First-principles data

According to WC, WIn₂O₆ (001) (P4₂/mnm, #136) (14.5 Å slab) has a theoretical direct band gap of 1.103 eV. At the HSE06@PBE level, AlInPAs (112̄0) (R3m, #160) (4.1 Å slab) shows a theoretical direct band gap of 2.719 eV. According to DFT (PBEsol), AlGaPSb (112̄0) (R3m, #160) (8.2 Å slab) has a theoretical direct band gap of 1.154 eV. At the PBE0@PBE level, an atomically thin sheet of 2H β-gallium selenide (thickness of 3 layers) shows a theoretical direct band gap of 2.662 eV. Measurements on bulk GaSe (P63/mmc) find a smallest direct gap of 1.97 eV (powder, diffuse reflectance). According to HSE06@PBE, the (0001) surface of α-quartz SiO2 (P3221) (7.3 Å film) has a theoretical direct band gap of 5.556 eV. In the lab, bulk SiO2 (P42/mnm) shows an optical gap of 8.75 eV (single crystal, 290 K, optical absorption threshold). At the DFT (PBE) level, Al₂Ga₂InAs₅ (R3m, #160) shows a theoretical direct band gap of 0.224 eV. According to HSE06@PBE, the (10-10) surface of wurtzite GaAs (P63mc) (3.4 Å film) has a theoretical direct band gap of 2.660 eV. Experimentally, bulk GaAs (cubic, F-43m) has a band gap of 1.35 eV. According to HSE06@PBE, a (0001)-oriented slab of silicon nitride (Si₃N₄) (thickness ≈ 7 Å, Sb substituted for the outermost N) has a theoretical direct band gap of 2.355 eV. At the SCAN level, AlIn₂As₂Sb (100) (Imm2, #44) (8.7 Å slab) shows a theoretical direct band gap of 1.143 eV. At the HSE06 hybrid DFT level, orthorhombic magnesium silicon nitride shows a theoretical direct band gap of 5.809 eV. In experiments on MgSiN2 (Pna21), the smallest direct gap is 6.35 eV (film, optical transmittance). At the r2SCAN+D3(BJ) level, In2SeS (P3m1) shows a theoretical direct band gap of 0.914 eV. According to DFT (PBE), HfSr₂O₄ (010) (Pbam, #55) (5.2 Å slab) has a theoretical direct band gap of 2.816 eV. At the DFT (PBE) level, PtSnS (P213) shows a theoretical direct band gap of 0.972 eV. According to HSE06@PBE, MoSSe (P6₃mc, #186) has a theoretical direct band gap of 2.092 eV. According to DFT (PBE), the (11-20) surface of InGaAsSb (P3m1) (4.4 Å film) has a theoretical direct band gap of 1.567 eV. According to HSEsol, an atomically thin sheet of MoWSe₄ (Pmmn, #59) (1-layer-thick film) has a theoretical direct band gap of 2.070 eV. When bulk MoWSe4 (alloy, P63/mmc) is measured, the smallest direct gap is 1.56 eV (optical absorption at room temperature). According to DFT (PBEsol), Ga₄As₃Sb (010) (Cm, #8) (4.1 Å slab) has a theoretical direct band gap of 1.596 eV. Experiment gives GaAs0.75Sb0.25 (alloy, F-43m) a band gap of 1.08 eV (film, 300 K, photoemission). At the PBE0@PBE level, a (111)-oriented slab of magnesium germanide (Mg₂Ge) (thickness ≈ 11 Å, Be substituted for the outermost Mg) shows a theoretical direct band gap of 1.700 eV. At the HSE06@PBE level, GaInP₂ (Pmn2₁, #31) shows a theoretical direct band gap of 1.848 eV. When GaInP2 (alloy, F-43m) is measured, the band gap is 1.9 eV (295 K). According to vdW-DF2, the (111) surface of cuprous oxide (Cu₂O) (Pn3̄m, #224) (7.4 Å slab) has a theoretical direct band gap of 0.544 eV. In the lab, bulk Cu2O (cubic, Pn-3m) shows a band gap of 2.17 eV (298 K). According to PBE0@PBE, rock-salt rubidium bromide has a theoretical direct band gap of 6.256 eV. When RbBr (Fm-3m) is measured, the band gap is 7.2 eV. According to HSE06 hybrid DFT, Cd₂STe (P3m1, #156) has a theoretical direct band gap of 0.966 eV. According to HSEsol, Sn₂Sb₂Se₅ (010) (Cm, #8) (5.9 Å slab) has a theoretical direct band gap of 1.802 eV. According to HSE06@PBE, the (100) surface of rutile SnO2 (P42/mnm) (9.7 Å film) has a theoretical direct band gap of 2.924 eV. Measurements on bulk SnO2 (rutile, P42/mnm) find a band gap of 3.7 eV (0 K).